{"compound": "O5 S1 Te1", "space_group": "P-1", "method": "Meep, on r2SCAN with the gap of HSE06", "metalens zone efficiency at 365 nm [%]": 51.3}
{"compound": "calcium nitride Ca₂N", "space_group": "R-3m", "system": "(0001) facet", "method": "r2SCAN+rVV10", "vacuum work function [eV]": 3.60, "experimental value": "Ca2N (R-3m): work function 3.5 eV (photoemission)"}
{"compound": "calcium gallium oxide Ca₃Ga₄O₉", "space_group": "Cmm2", "system": "(110) facet", "method": "r²SCAN", "E_surf [J m⁻²]": 1.35}
{"compound": "ruthenium boride Ru₇B₃", "space_group": "P6₃mc", "method": "GGA-PBEsol", "ρ(300 K) for 8 nm × 8 nm wire [μΩ-cm]": 118.4}
{"compound": "Ga3 P1 Se3", "space_group": "Pmn2₁", "method": "r2SCAN+rVV10", "theoretical density [g/cm³]": 4.86, "energy relative to competing phases [meV per atom]": 6, "cohesive energy Ec [eV/atom]": 3.60}
{"compound": "Ca3SbBO3", "space_group": "P63/mmc", "method": "r2SCAN+rVV10", "lattice contribution to the thermal conductivity along a at 300 K (Boltzmann transport, r2SCAN functional) [W m⁻¹ K⁻¹]": 2.80, "phonon thermal conductivity along b at 300 K from r²SCAN Boltzmann transport calculations [W m⁻¹ K⁻¹]": 2.80, "κL along c at 300 K (r2SCAN-BTE) [W m⁻¹ K⁻¹]": 3.49, "phonon mean free path at which the normalized cumulative κL reaches 0.5 (BTE with r2SCAN, T = 300 K) [nm]": 22.0, "isotopically pure average lattice thermal conductivity at 300 K (r2SCAN, BTE) [W m⁻¹ K⁻¹]": 3.08, "relative weight of four-phonon processes in the scattering of heat-conducting phonons at 300 K (r2SCAN Boltzmann transport) [%]": 11.5}
{"compound": "NaCaBe2(BO3)2F", "space_group": "Cc", "method": "r²SCAN", "bulk modulus B0 [GPa]": 80}
{"compound": "yttrium ruthenium germanide Y₃RuGe₂", "space_group": "Pnma", "system": "(101) facet", "method": "GGA-PBEsol", "E_surf [J m⁻²]": 1.03}
{"compound": "O8 Rb3 Ta1", "space_group": "I-42m", "system": "(101) facet", "method": "r²SCAN", "E_vac − E_VBM [eV]": 3.83}
{"compound": "thallium thorium telluride Tl₂ThTe₃", "space_group": "C2/m", "method": "r2SCAN+rVV10", "shear modulus [GPa]": 15, "modulus of elasticity [GPa]": 40}
{"compound": "CaGeO₃ wollastonite", "space_group": "P-1", "method": "r²SCAN", "theoretical density [g/cm³]": 3.67, "energy relative to competing phases [meV per atom]": 16, "cohesive energy Ec [eV/atom]": 5.39, "experimental value": "density 3.75 g/cm³ (wollastonite type)"}
{"compound": "intermetallic Fe₅Ir₃", "space_group": "P4/mmm", "method": "r²SCAN", "formation energy from the elements [eV/atom]": -0.17}